According to DFT (PBEsol), Sc2GaAlO6 (Cm) has a lattice constant a of 11.69 Å, a lattice constant b of 3.114 Å, a lattice constant c of 5.819 Å, a density of 4.444 g/cm³, a mean distance to the nearest neighbour of 1.909 Å and a β of the conventional cell of 94.66 °.

At the DFT (PBEsol) level, zinc telluride (ZnTe) (No. 180) shows a lattice constant a of 4.266 Å, a lattice constant c of 9.575 Å, a density of 6.371 g/cm³ and a mean distance to the nearest neighbour of 2.664 Å. When ZnTe (sphalerite, F-43m) is measured, the density is 5645 kg/m³, or 5.645 g/cm³.

According to DFT (PBE), tetragonal WSi2 (I4/mmm) (-3.6% uniaxial strain along [001]) has a lattice constant a of 3.249 Å, a lattice constant c of 7.581 Å, a density of 9.963 g/cm³, a mean distance to the nearest neighbour of 2.520 Å, a shortest distance from W to its first shell of neighbours of 2.534 Å and a longest distance from W to its first shell of neighbours of 2.618 Å. In the lab, unstrained WSi2 (C11b, I4/mmm) shows a density of 9.9 g/cm³. In the lab, unstrained WSi2 (tetragonal, I4/mmm) shows a = 3.21, c = 7.88 Å.

At the DFT (PBE) level, NaInO2 (R-3m) shows a lattice constant a of 3.286 Å, a lattice constant c of 16.61 Å, a density of 5.448 g/cm³, a mean distance to the nearest neighbour of 2.295 Å, a shortest distance from O to its first shell of neighbours of 2.237 Å and a longest distance from O to its first shell of neighbours of 2.471 Å. When it is measured, a = 3.235, c = 16.35 Å (CsCl2I type).

At the DFT (PBE) level, Ti2HfBa3O9 (No. 123) (under uniaxial strain of +1% in the [001] direction) shows a lattice constant a of 4.085 Å, a lattice constant c of 12.31 Å, a density of 6.711 g/cm³, a mean distance to the nearest neighbour of 2.188 Å, a shortest distance from Hf to its first shell of neighbours of 2.043 Å and a longest distance from Hf to its first shell of neighbours of 2.155 Å.

According to DFT (PBEsol), bismuth antimonate (BiSbO4) (No. 65) (+1.6% biaxial strain parallel to (001)) has a lattice constant a of 7.254 Å, a lattice constant b of 7.458 Å, a lattice constant c of 3.238 Å, a density of 7.483 g/cm³, a mean distance to the nearest neighbour of 2.066 Å and a shortest distance from Bi to its first shell of neighbours of 2.311 Å.

According to DFT (PBE), CsAg3O2 (P-3m1) has a lattice constant a of 5.794 Å, a lattice constant c of 5.665 Å, a density of 4.926 g/cm³ and a mean distance to the nearest neighbour of 2.356 Å.

According to DFT (PBEsol), PtRu2 (No. 189) has a lattice constant a of 4.706 Å, a lattice constant c of 4.337 Å, a density of 15.86 g/cm³ and a mean distance to the nearest neighbour of 2.670 Å.

According to DFT (PBEsol), NiAs-type rhodium monotelluride has a lattice constant a of 4.010 Å, a lattice constant c of 5.592 Å, a density of 9.829 g/cm³, a mean distance to the nearest neighbour of 2.705 Å and a shortest distance from Rh to another atom of 2.705 Å. When it is measured, a = 3.99, c = 5.66 Å (diffraction).

According to r2SCAN meta-GGA, Ti2TaHf3N6 (No. 12) (-3% biaxial strain parallel to (001)) has a lattice constant a of 9.576 Å, a lattice constant b of 4.290 Å, a lattice constant c of 6.387 Å, a density of 11.96 g/cm³, a mean distance to the nearest neighbour of 2.145 Å and a shortest distance from Hf to its first shell of neighbours of 2.145 Å.

According to DFT (PBEsol), Co2Sc3Si3 (No. 63) has a lattice constant a of 3.892 Å, a lattice constant b of 9.844 Å, a lattice constant c of 12.69 Å, a density of 4.603 g/cm³, a mean distance to the nearest neighbour of 2.449 Å and a shortest distance from Si to its first shell of neighbours of 2.255 Å.

According to r2SCAN meta-GGA, Ti2ZrBa3O9 (No. 99) has a lattice constant a of 4.080 Å, a lattice constant c of 12.20 Å, a density of 6.075 g/cm³ and a mean distance to the nearest neighbour of 2.159 Å.

According to DFT (PBEsol), WRuO4 (Cmmm) (-2.25% biaxial strain in the (100) plane) has a lattice constant a of 6.812 Å, a lattice constant b of 6.677 Å, a lattice constant c of 2.718 Å, a density of 9.375 g/cm³, a mean distance to the nearest neighbour of 1.925 Å and a shortest distance from O to its first shell of neighbours of 1.923 Å.

At the DFT (PBE) level, WTa5C6 (No. 65) shows a lattice constant a of 4.454 Å, a lattice constant b of 13.39 Å, a lattice constant c of 4.455 Å, a density of 14.51 g/cm³ and a mean distance to the nearest neighbour of 2.222 Å.

At the PBE+U level, Pd3Mn4YO12 (No. 204) shows a lattice constant a of 7.527 Å.

At the DFT-LDA level, KBaTi2O6 (P4/mmm) shows a lattice constant a of 3.911 Å, a lattice constant c of 7.869 Å, a density of 5.078 g/cm³, a mean distance to the nearest neighbour of 2.108 Å, a shortest distance from K to its first shell of neighbours of 2.766 Å and a longest distance from K to its first shell of neighbours of 2.777 Å.

According to DFT (PBEsol), selenium (Se) (No. 51) (-1.2% biaxial strain parallel to (100)) has a lattice constant a of 8.032 Å, a lattice constant b of 2.742 Å, a lattice constant c of 3.934 Å, a density of 6.056 g/cm³, a mean distance to the nearest neighbour of 2.670 Å and a shortest distance from Se to its first shell of neighbours of 2.670 Å. Experiment gives unstrained Se (grey, P3121) a density of 4810 kg/m³.

At the DFT (PBEsol) level, hexagonal cadmium sulfide (-1% biaxial strain parallel to (0001)) shows a lattice constant a of 4.088 Å, a lattice constant c of 6.784 Å, a density of 4.886 g/cm³, a mean distance to the nearest neighbour of 2.515 Å, a shortest distance from Cd to its first shell of neighbours of 2.515 Å and a longest distance from Cd to its first shell of neighbours of 2.523 Å. In the lab, unstrained CdS (greenockite, P63mc) shows a density of 4.8 g/cm³ (specific gravity of mineral). In the lab, unstrained CdS (hexagonal, P63mc) shows a = 4.137 Å.

According to DFT (PBE), GeSiO4 (P21/c) (-1% uniaxial strain along [100]) has a lattice constant a of 5.105 Å, a lattice constant b of 4.374 Å, a lattice constant c of 5.142 Å, a density of 5.210 g/cm³, a mean distance to the nearest neighbour of 1.793 Å and a shortest distance from O to its first shell of neighbours of 1.761 Å.

According to PBE+D3(BJ), Al4TeSe2S (No. 143) (-1% biaxial strain parallel to (0001)) has a lattice constant a of 6.452 Å, a lattice constant c of 16.54 Å, a density of 3.557 g/cm³, a mean distance to the nearest neighbour of 2.421 Å, a shortest distance from S to its first shell of neighbours of 2.289 Å and a longest distance from S to its first shell of neighbours of 2.325 Å.

At the rev-vdW-DF2 level, orthorhombic palladium disulfide (No. 61) (-1.5% biaxial strain parallel to (001)) shows a lattice constant a of 5.433 Å, a lattice constant b of 5.507 Å, a lattice constant c of 7.605 Å, a density of 4.978 g/cm³, a mean distance to the nearest neighbour of 2.176 Å and a shortest distance from S to its first shell of neighbours of 2.103 Å. In experiments on PdS2 (Pbca), a = 5.46, b = 5.541, c = 7.531 Å (powder, on the paper's own axes). In experiments on unstrained PdS2 (orthorhombic, Pbca), the density is 4.71 g/cm³.

At the DFT (PBE) level, In5Cu2 (No. 139) shows a lattice constant a of 3.249 Å, a lattice constant c of 29.18 Å, a density of 7.561 g/cm³, a mean distance to the nearest neighbour of 2.973 Å, a shortest distance from In to its first shell of neighbours of 2.856 Å and a longest distance from In to its first shell of neighbours of 3.472 Å.

At the r2SCAN+D3(BJ) level, GaBiSe2Te (No. 156) (under 1 GPa pressure) shows a lattice constant a of 3.996 Å, a lattice constant c of 28.53 Å, a density of 7.122 g/cm³, a mean distance to the nearest neighbour of 2.790 Å, a shortest distance from Ga to its first shell of neighbours of 2.575 Å and a longest distance from Ga to its first shell of neighbours of 2.878 Å.

According to DFT (PBEsol), alpha-quartz silica (No. 154) (+3.6% biaxial strain parallel to (0001)) has a lattice constant a of 5.137 Å, a lattice constant c of 5.431 Å, a density of 2.412 g/cm³, a mean distance to the nearest neighbour of 1.622 Å, a shortest distance from O to its first shell of neighbours of 1.622 Å and a longest distance from O to its first shell of neighbours of 1.623 Å. In the lab, unstrained SiO2 (α-quartz, P3121) shows a = 4.913, c = 5.405 Å. In the lab, unstrained SiO2 (β-quartz (low-temperature, trigonal), P3121) shows a density of 2.65 g/cm³ (298 K).

At the DFT (PBEsol) level, Pd2La (No. 191) (-2% biaxial strain parallel to (0001)) shows a lattice constant a of 4.394 Å, a lattice constant c of 3.851 Å, a density of 9.071 g/cm³, a mean distance to the nearest neighbour of 2.753 Å, a shortest distance from La to its first shell of neighbours of 3.185 Å and a longest distance from La to its first shell of neighbours of 3.185 Å.

At the DFT (PBE) level, aluminum niobate (AlNbO4) (No. 44) (+1% biaxial strain parallel to (001)) shows a lattice constant a of 3.859 Å, a lattice constant b of 6.090 Å, a lattice constant c of 8.719 Å, a density of 2.980 g/cm³, a mean distance to the nearest neighbour of 1.841 Å and a shortest distance from Al to its first shell of neighbours of 1.794 Å.

According to DFT (PBEsol), Cd3MgS4 (No. 160) (under uniaxial strain of +1.6% in the [0001] direction) has a lattice constant a of 4.075 Å, a lattice constant c of 40.67 Å, a density of 4.171 g/cm³, a mean distance to the nearest neighbour of 2.500 Å, a shortest distance from Mg to its first shell of neighbours of 2.456 Å and a longest distance from Mg to its first shell of neighbours of 2.474 Å.

According to DFT (PBE), Fe2Sc3Si3 (No. 63) has a lattice constant a of 3.948 Å, a lattice constant b of 9.921 Å and a lattice constant c of 12.89 Å.

According to DFT (PBE), MgCdSTe (P3m1) has a lattice constant a of 4.383 Å, a lattice constant c of 7.126 Å, a density of 4.151 g/cm³, a mean distance to the nearest neighbour of 2.575 Å, a shortest distance from S to its first shell of neighbours of 2.453 Å and a longest distance from S to its first shell of neighbours of 2.639 Å.

According to DFT (PBE), TiWO4 (No. 12) (-0.5% biaxial strain parallel to (001)) has a lattice constant a of 9.878 Å, a lattice constant b of 3.802 Å, a lattice constant c of 7.961 Å, a density of 6.960 g/cm³, a mean distance to the nearest neighbour of 1.960 Å and a shortest distance from Ti to its first shell of neighbours of 1.928 Å.

According to DFT (PBEsol), HZO (HfZrO4) (No. 115) (-1.6% biaxial strain parallel to (001)) has a lattice constant a of 3.512 Å, a lattice constant c of 5.193 Å, a density of 8.652 g/cm³, a mean distance to the nearest neighbour of 2.051 Å, a shortest distance from Zr to its first shell of neighbours of 2.057 Å and a longest distance from Zr to its first shell of neighbours of 2.057 Å.

According to rev-vdW-DF2, Bi2MnTe4 (No. 166) (+3% biaxial strain parallel to (0001)) has a lattice constant a of 4.448 Å, a lattice constant c of 39.66 Å, a density of 7.210 g/cm³, a mean distance to the nearest neighbour of 3.027 Å, a shortest distance from Bi to its first shell of neighbours of 3.081 Å and a longest distance from Bi to its first shell of neighbours of 3.317 Å. Experiment gives unstrained Bi2MnTe4 (R-3m) a = 4.328, c = 40.912 Å (single crystal, single-crystal X-ray diffraction).